Simulation summary

We ran HSE06 on RhCu2Al4 (#65) and found that its density of states within about 0.2 eV of the Fermi energy is 0.206 states/eV per atom.

We ran HSE06 on barium aluminum tantalate (#225) and found that its me* is 0.83 m₀.

We ran r2SCAN+SOC on MgZr4Cu (#123) and found that its density of states within about 0.2 eV of the Fermi energy is 0.718 states/eV per atom.

When MgLaSn (#139) is calculated with r2SCAN, the unit-cell parameter a is 4.581 Å, the c-axis lattice parameter is 16.57 Å, the ρ_calc is 5.384 g/cm3 and the mean nearest-neighbour (NN) spacing is 3.189 Å.

When SrPdPt2O6 (#65) (+4.5% (100) biaxial strain, out-of-plane dimension fixed) is calculated with PBEsol, the density of states within about 0.2 eV of the Fermi energy is 0.344 states/eV per atom, the ΔE vs. the undeformed cell is 56.21 meV/atom and the average in-plane normal stress (+ tensile, − compressive) is 14.63 GPa.

When SrCaAuZn (#38) is calculated with PBEsol (remark: without LO-TO splitting), the highest optical phonon frequency at Γ is 167 cm^-1.

We ran PBEsol on Cu3ZnGa2 (P4/mmm) (remark: doubtful: the cell is unstable against strain in DFT) and found that its C11 is 118.5 GPa, its C12 is 133.9 GPa, its C13 is 111.6 GPa, its C33 is 167.4 GPa and its C44 is 78.83 GPa.

When ScAgO2 (#194) is calculated with HSE06, the calculated minimum direct energy gap is 3.801 eV.

When Ge3Si7 (#160) is calculated with r2SCAN, the cell volume per atom is 21 Å^3/atom.

Experiment gives BeSe (zincblende, F-43m) a bulk modulus of 92 GPa. We ran PBEsol on beryllium selenide (#136) and found that its K0 is 73 GPa.

When pyrite-type MgSe2 (#205) is calculated with DD-PBE0, the calculated band gap Eg is 2.6 eV.

We ran r2SCAN on CaYAu2Ge2 (P-3m1) and found that its wavenumber of the lowest-lying optical phonon at the Brillouin zone centre (negative if imaginary) is -48.76 cm^-1.

We ran PBEsol on Cu2TlGaSe4 (#82) and found that its formation enthalpy is -0.3 eV per atom.

When LiCuHfBr6 (#146) (sheared by +2.25% between the [1-100] and [0001] axes) is calculated with HSE06+D3(BJ), the wavenumber of the lowest-lying optical phonon at the Brillouin zone centre (negative if imaginary) is 41.98 cm^-1.

We ran rev-vdW-DF2 on Rb2BaThSe4 (P2/m) (remark: doubtful: it includes the strain energy of another functional's geometry) and found that its formation enthalpy is -1.7 eV per atom.

Measurements on unstrained CuAlS2 (I-42d) find a volume of 18.38 Å³/atom (diffraction). When chalcopyrite CuAlS2 (I-42d) (+1% uniaxial strain along [001]) is calculated with PBEsol, the cell volume per atom is 18 Å^3/atom.

When Mg5S3SeTe (#44) (at 0.5 GPa) is calculated with r2SCAN, the static k value is 7.

When Ni5GeGa (#123) is calculated with PET-OMat-S (machine-learned potential), the cell volume per atom is 12 Å^3/atom.

We ran r2SCAN on YPbO2Cl (#107) and found that its formation enthalpy is -2.6 eV per atom.

We ran r2SCAN on BaY2Se3 (#164) and found that its formation enthalpy is -2.1 eV per atom.

We ran PBEsol+DMFT on Sr2K2NiO2Se2 (#139) and found that its long-time d-shell moment in the paramagnet (maximum over sites) is 1.882 μ_B and its highest instantaneous on-site magnetic moment of the d electrons is 1.915 μ_B.

When PbSe2 (I4/mcm) (-1.5% uniaxial strain along [100]) is calculated with sX-LDA, the calculated band gap Eg is 0.0 eV.

When YSi2NbO8 (#82) is calculated with SCAN+rVV10, the calculated band gap Eg is 3.1 eV.

When Zr2Te3SeCl4 (#8) is calculated with r2SCAN, the wavenumber of the lowest-lying optical phonon at the Brillouin zone centre (negative if imaginary) is 55.06 cm^-1.